DFT results

We ran r2SCAN meta-GGA on BaTa2As2O11 [R-3m] (+4.5% shear strain between [1-100] and [11-20]) and found that its theoretical VBM–CBM gap is 3.19 eV. When MgSc3Se [Cmmm, No. 65] is calculated with GGA-PBEsol, the density of states within about 0.2 eV of the Fermi energy is 0.815 states/eV per atom. We ran HSE12s on MgAgAs-type ErNiSb (+2% biaxial strain in the (110) plane, other dimensions held) and found that its net magnetic moment μ is 1.00 μB per atom. When Ta2MoS2Se4 [P3m1, No. 156] is calculated with rev-vdW-DF2, the V/N is 21.2 Å³/atom. When V2O3 (R-3c) is measured, the ordered moment is 1.2 μB (for V). We ran GGA-PBEsol on karelianite (divanadium trioxide) and found that its density of states within about 0.2 eV of the Fermi energy is 0.306 states/eV per atom, its spin polarization ratio near the Fermi energy is 22.63 % and its maximum site-projected spin moment is 1.013 μ_B. We ran EAM (force field) on WNi7 [P-6m2, No. 187] and found that its lowest zone-centre optic mode frequency (negative when imaginary) is 68.17 cm^-1. Experimentally, SO2 (Aea2) at ambient pressure has a volume of 18.45 Å³/atom (143 K, diffraction). When SO2 [Aea2] (at 0.5 GPa) is calculated with HSE06+D3, the V/N is 17.9 Å³/atom. We ran DFT-LDA on CH3GeNO [Pnma, No. 62] (at 2 GPa) and found that its theoretical VBM–CBM gap is 4.78 eV. We ran mBEEF on TiCoNi2 [P4/mmm, No. 123] and found that its formation energy per atom is -0.41 eV/atom. We ran HSE06 hybrid DFT on Pb2MgZnSe4 [Pm] and found that its theoretical direct band gap is 2.546 eV and its m_h* (harmonic average over directions) is 0.628 m₀. We ran HSE06+D3 on C18H10Cl2O2S2 [P-1, No. 2] (at 2 GPa) and found that its longest O bond length in the first coordination shell is 1.224 Å and its relative change in volume ΔV/V_0 is -11.58 %. We ran Stillinger-Weber (force field) on Cd3ZnS2Te2 [R3m, No. 160] (+1% biaxial strain in the (0001) plane) and found that its V/N is 28.2 Å³/atom. In experiments on In2Se3 (R-3m), the volume is 27.85 Å³/atom (diffraction). When β-In2Se3 [R-3m] is calculated with rev-vdW-DF2, the V/N is 25.5 Å³/atom. We ran HSE06 hybrid DFT on CaBe2Ge2-type UCo2P2 (remark: doubtful) and found that its V/N is 13.8 Å³/atom. We ran r2SCAN meta-GGA on LaCuGa3 [I4mm, No. 107] (+2% uniaxial strain along [110], other dimensions held) and found that its average nearest-neighbor distance is 2.594 Å, its smallest first-neighbour distance of gallium is 2.424 Å and its longest Ga bond length in the first coordination shell is 2.684 Å. When scandium orthoniobate [Cmmm, No. 65] (+0.8% uniaxial strain along [100]) is calculated with GGA-PBEsol, the conduction-band effective mass is 0.81 m₀.